Simulation summary

At the DFT-r2SCAN level, NaAg3HfS4 (space group P-43m) (+2.25% shear strain between [001] and [110]) shows a calculated minimum direct energy gap of 2.188 eV.
At the DFT-PBEsol level, rhombohedral Ga2Al3As5 (space group R3m, No. 160) shows a calculated minimum direct energy gap of 0.954 eV.
At the GW (G0W0@PBEsol) level, tetragonal NbLaSe4 (space group I41/a, No. 88) shows a calculated minimum direct energy gap of 1.657 eV.
At the DFT-r2SCAN level, monoclinic Cd2BN2Cl (space group C2/c, No. 15) shows a calculated minimum direct energy gap of 2.285 eV.
At the DFT-r2SCAN level, BaPbTe2 (space group R-3m) (on the lattice of BaCaTe2) shows a calculated minimum direct energy gap of 2.031 eV.
At the DFT (LDA) level, cubic AlLiK2H6 (space group Fm-3m, No. 225) (at a pressure of 1.5 GPa) shows a calculated minimum direct energy gap of 3.131 eV.
According to DFT-HSE06, tetragonal AlScN2 (space group P4/mmm, No. 123) (biaxial ε∥ = -0.8%, (001) plane) has a calculated minimum direct energy gap of 1.779 eV.
At the mBJ level, tetragonal GaNaO2 (space group I-42d, No. 122) (biaxial ε∥ = -3%, (100) plane) shows a calculated minimum direct energy gap of 5.488 eV.
At the B3LYP level, trigonal ZnCdSeTe (space group P3m1, No. 156) shows a calculated minimum direct energy gap of 1.239 eV.
At the evGW@r2SCAN level, orthorhombic B4P3N (space group Imm2, No. 44) (+3% (010) biaxial strain, out-of-plane dimension fixed) shows a calculated minimum direct energy gap of 1.466 eV.
According to DFT-HSE06, tetragonal ZnRb2GeS4 (space group I-42m, No. 121) has a calculated minimum direct energy gap of 3.963 eV.
According to SCAN0, HfZrO4 (space group P-4m2) (+1.5% shear strain between [001] and [110]) has a calculated minimum direct energy gap of 7.177 eV.
At the AM05 level, MgZn2In2O6 (space group R3m) (-2% biaxial strain in the (11-20) plane) shows a calculated minimum direct energy gap of 1.191 eV.
According to rVV10, rhombohedral C5N4 (space group R3c, No. 161) (at a pressure of 1.5 GPa) has a calculated minimum direct energy gap of 5.388 eV.
At the GW (G0W0@PBE) level, trigonal Mg2CaSb2 (space group P-3m1, No. 164) (biaxial ε∥ = +3%, (0001) plane) shows a calculated minimum direct energy gap of 1.379 eV.
At the DFT (LDA) level, cubic TaKO3 (+3.6% [001]/[110] shear strain) shows a calculated minimum direct energy gap of 2.560 eV. Experimentally, unstrained TaKO3 (Pm-3m) has a smallest direct gap of 4.15 eV (295 K, spectroscopic ellipsometry).
At the evGW@r2SCAN level, cubic AlLiCs2Cl6 (space group Fm-3m, No. 225) (with the lattice vectors of Cs2LiScCl6) shows a calculated minimum direct energy gap of 7.442 eV.
At the PBEsol0 level, hexagonal PbTe (space group P63/mmc, No. 194) (uniaxial strain ε = -0.8% along [11-20]) shows a calculated minimum direct energy gap of 0.897 eV, an E(ε) − E(0) of 0.267 meV/atom and an axial stress under uniaxial loading (tensile positive) of -0.315 GPa. Experiment gives unstrained PbTe (rocksalt, Fm-3m) a smallest direct gap of 0.32 eV (300 K, direct).
According to DD-r2SCANH, rhombohedral Ga4InAs2P3 (space group R3m, No. 160) has a calculated minimum direct energy gap of 1.642 eV.
At the DFT-HSE06 level, orthorhombic Cd6STe5 (space group C222, No. 21) shows a calculated minimum direct energy gap of 1.481 eV.
At the PBE0 level, Ga5P2As2Sb (space group R3m) shows a calculated minimum direct energy gap of 1.178 eV.
At the r2SCAN+rVV10 level, trigonal GaGeIO6 (space group P312, No. 149) (with the lattice vectors of GaPbIO6) shows a calculated minimum direct energy gap of 2.436 eV.
According to DFT-HSE06, orthorhombic tridymite (SiO2) (space group C2221, No. 20) (uniaxial [001] strain of -3%, laterally clamped) has a calculated minimum direct energy gap of 7.470 eV. In experiments on unstrained SiO2 (P42/mnm), the optical gap is 8.75 eV (single crystal, 290 K, optical absorption threshold).
At the HSE06+D3 level, monoclinic PtHgCl6 (space group C2/m, No. 12) (uniaxial strain ε = +1.5% along [001]) shows a calculated minimum direct energy gap of 2.594 eV, an E(ε) − E(0) of 0.334 meV/atom and an axial stress under uniaxial loading (tensile positive) of 0.344 GPa.
At the AM05 level, trigonal GaYN2 (space group P3m1, No. 156) (with the lattice vectors of YAlN2) shows a calculated minimum direct energy gap of 1.378 eV.
At the GW (G0W0@r2SCAN) level, 3R-MoTe2 (+3% (0001) biaxial strain, out-of-plane dimension fixed) shows a calculated minimum direct energy gap of 1.171 eV. Measurements on unstrained MoTe2 (P63/mmc) find a smallest direct gap of 1.06 eV (spectroscopic ellipsometry).
At the DFT-HSE06 level, tetragonal TaRb2FrO4 (space group I-42m, No. 121) (+2% (001) biaxial strain, out-of-plane dimension fixed) shows a calculated minimum direct energy gap of 4.682 eV.
According to DFT-PBEsol, tetragonal Zn4SeS2Te (space group I-4, No. 82) (biaxial ε∥ = +2%, (100) plane) has a calculated minimum direct energy gap of 1.339 eV.
According to GW (G0W0@HSE06), monoclinic CuK5O4 (space group C2/m, No. 12) has a calculated minimum direct energy gap of 3.051 eV.
According to DFT-PBEsol, cubic In2CaO4 (space group Fd-3m, No. 227) has a calculated minimum direct energy gap of 2.083 eV. As measured, In2CaO4 (orthorhombic, Pnma) has a band gap of 3.88 eV (powder, diffuse reflectance).
At the DD-RSH-CAM level, orthorhombic InCl (space group Cmcm, No. 63) (biaxial ε∥ = +1.5%, (001) plane) shows a calculated minimum direct energy gap of 2.216 eV.
At the DFT-HSE06 level, orthorhombic AlSc6N7 (space group Immm, No. 71) shows a calculated minimum direct energy gap of 1.456 eV.